Crystal, Symmetry, System, expt., Theory, Result
3R-MoSe2, R3m, -, "MoSe2 (3-layer polytype, R3m): optical gap = 1.51 eV (nanostructure, 2 layers, photoluminescence)", GW (G₀W₀@PBE), calculated VBM–CBM gap 1.16 eV
AlInSb₂, "P-4m2, tetragonal", +0.75% uniaxial strain parallel to [001], -, SCAN, calculated lowest direct band-gap energy E_dir 0.814 eV
PtCuAl5, Cm, -, -, r2SCAN meta-GGA, calculated VBM–CBM gap 0.00 eV
Al₂InN₃, "P-3m1, trigonal", "biaxial ε∥ = +2%, (0001) plane", -, DFT-LDA, effective mass of electrons 0.33 m_e